When Co3Cu in P-6m2, No. 187 is calculated with HLE17, the total magnetic moment per atom is 1.24 μB per atom.
When bismuth at the tin position (Bi_Sn) in Sn2GeS2Se4 in C2/m, No. 12 (1 in 6) is calculated with rVV10 (remark: doubtful), the cell spin magnetic moment is 0.329 μ_B and the maximum site-projected spin moment is 0.042 μ_B.
We ran rev-vdW-DF2 on a two-dimensional (2D) nanosheet of delta-GaSe (3 layers) and found that its electron affinity χ is 4.40 eV. In the lab, GaSe (phase not stated) shows an electron affinity of 3.35 eV.
We ran DFT (PBEsol) on molybdenum at the vanadium position (Mo_V) in CsVCl6 in F-43m, No. 216 (1 in 4) and found that its cell spin magnetic moment is 0.999 μ_B and its maximum site-projected spin moment is 0.545 μ_B.
When nitrogen at the carbon position (N_C) in MgScZr2C in P4/mmm, No. 123 (1 in 6) is calculated with HSE06 hybrid DFT, the DOS within ~0.4 eV of EF is 0.399 states/eV per atom.
When a ZrTiAg(001) slab in P4/nmm, No. 129 (9.3 Å film) is calculated with r2SCAN meta-GGA, the average nearest-neighbor distance is 2.866 Å, the separation of the film's two opposite outermost atomic planes is 7.931 Å and the shortest nearest-neighbor distance is 2.731 Å.
When Ti2In3 in P4/m, No. 83 is calculated with r²SCAN+SOC, the DOS within ~0.2 eV of EF is 0.594 states/eV per atom.
We ran r2SCAN meta-GGA on bismuth at the sulfur position (Bi_S) (3-fold site) in a sheet of Sc2S3 (1 in 21) and found that its cell spin magnetic moment is 1 μ_B and its maximum site-projected spin moment is 0.364 μ_B.
When Pd substituting for Ni in Ni2SiO4 in Fd-3m (1 in 8) is calculated with GAM, the maximum site-projected spin moment is 1.548 μ_B.
We ran r2SCAN meta-GGA on a neutral zirconium vacancy (V_Zr) in ZrPd4Zn5 in P4/mmm, No. 123 (40-atom cell) and found that its mean outward displacement of first-shell atoms from the defect site is -0.061 Å and its greatest distance moved by any host atom is 0.122 Å.
We ran HSE06 hybrid DFT on copper at the cadmium position (Cu_Cd) in Fr2CdTe2 in Ibam, No. 72 (1 in 6) and found that its calculated largest energy gap near the Fermi level is 1.384 eV, its calculated energy of the lowest unoccupied state relative to the highest occupied state is 0.730 eV, its cell spin magnetic moment is 1 μ_B and its maximum site-projected spin moment is 0.286 μ_B.
When a (010)-oriented film of La6Ag5Al (about 8 Å thick ({110} on the underlying cubic axes), with Zn for the outermost Ag) is calculated with DFT (PBEsol), the WF is 3.10 eV.
When the (010) surface of SrNi2ZnF8 in Cmmm (10.5 Å film) is calculated with DFT (PBEsol), the ionization potential (IP) is 5.60 eV.
We ran r2SCAN meta-GGA on the (11-20) surface of IrCo3Ni in R3m (5.1 Å film) and found that its DOS within ~0.2 eV of EF is 0.819 states/eV per atom, its electron spin polarization in an energy window around EF is -58.72 % and its maximum site-projected spin moment is 2.114 μ_B.
When a Ga4NAs2Sb(100) slab in I-42m, No. 121 (13.8 Å film) is calculated with DFT-LDA, the WF is 4.91 eV.
We ran DFT (PBEsol) on Fe3AuN in Pm-3m and found that its DOS within ~0.4 eV of EF is 0.967 states/eV per atom, its electron spin polarization in an energy window around EF is -57.29 %, its maximum site-projected spin moment is 2.342 μ_B, its magnetocrystalline anisotropy energy (MAE, easy axis positive) is 0.000 meV/atom, its MCA energy density (+ easy axis, − easy plane) is 0.000 MJ/m³ and its orbital moment of the most magnetic element is 0.049 μ_B.
We ran r²SCAN+SOC on boron at the silicon position (B_Si) (site 1 of 7) in SnSi13 in Imm2, No. 44 (1 in 26) (remark: doubtful: it includes the strain energy of another functional's geometry) and found that its substitution energy is 0.95 eV.
When Bi substituting for Ta in Ta2WVS8 in P-6m2 (1 in 6) is calculated with r2SCAN meta-GGA, the DOS within ~0.4 eV of EF is 0.299 states/eV per atom, the electron spin polarization in an energy window around EF is -9.89 % and the maximum site-projected spin moment is 1.056 μ_B.
When Na5InO4 in Pmmn is calculated with r2SCAN meta-GGA, the E_form is -1.56 eV per atom.
When LiNiF3 in R-3, No. 148 is calculated with BEEF-vdW, the maximum site-projected spin moment is 1.638 μ_B.
We ran PET-OMat-S (machine-learned potential) on Hg2Mg2S3Te in P4mm and found that its cell volume per atom is 23.5 Å³ per atom.
We ran r2SCAN meta-GGA on Ag substituting for Nb in Mg3Nb6O11 in P-3m1 (1 in 12) and found that its unit-cell parameter a is 6.069 Å, its unit-cell edge length c is 7.466 Å, its mean distance between the dopant and its 5 nearest neighbours is 2.392 Å and its per-atom volume change ΔV/V0 is 0.790 %.
We ran BLYP on a Nb2Co2In(101) slab in P4/mbm, No. 127 (4.2 Å film) and found that its DOS within ~0.2 eV of EF is 0.983 states/eV per atom.
When Ti3C in Immm, No. 71 is calculated with DFT (PBEsol), the cell volume per atom is 14.2 Å³ per atom.
We ran DFT (PBEsol) on a Ni8Sn2Sb(001) slab in Immm, No. 71 (10.9 Å film) and found that its WF is 4.64 eV.
We ran HSE06 hybrid DFT on a Fe5PtPd3Ni(110) slab in P4mm, No. 99 (5.6 Å film) (remark: doubtful: it includes the strain energy of another functional's geometry) and found that its E_surf is 1.65 J/m2.
We ran HSE06+D3(BJ) on Zr2Br3Cl3 in P-62m, No. 189 and found that its calculated largest energy gap near the Fermi level is 1.565 eV and its calculated energy of the lowest unoccupied state relative to the highest occupied state is 1.079 eV.
We ran MACE-MPA-0 (machine-learned potential) on SrTa2O6 in C2/m, No. 12 and found that its cell volume per atom is 15.1 Å³ per atom. Measurements on SrTa2O6 (Pnma) find a volume of 13.12 Å³/atom (diffraction).
We ran HSE12s on gallium at the aluminum position (Ga_Al) (next to 8 Al, 2 Cu and 2 Ti) in TiAgCuAl9 in P4mm, No. 99 (1 in 36) and found that its DOS within ~0.4 eV of EF is 0.332 states/eV per atom.
When TaWMo4RuIr in Pmm2 is calculated with r2SCAN meta-GGA, the cell volume per atom is 15.6 Å³ per atom.
When Cr3W3Os2S8 in P1 is calculated with HSE06 hybrid DFT (remark: doubtful), the calculated Eg is 0.70 eV.
We ran HSE06 hybrid DFT on BaSnO2 in Pmmn, No. 59 and found that its calculated Eg is 2.16 eV.